First-principles data

NiSbO4 (#109) | r2SCAN | net magnetization: 0.17 μ_B/atom
GdBi2O4I (#123) | r2SCAN | average volume per atom: 18.8 Å3/atom [observed: volume 18.45 Å³/atom (diffraction)]
KFe2Se3 (#63) | r2SCAN+rVV10 | net magnetization: 0.00 μ_B/atom
WC-type VN (#187) | LDA | average volume per atom: 8.2 Å3/atom [observed: VN (Fm-3m): volume 8.82 Å³/atom (293 K, diffraction)]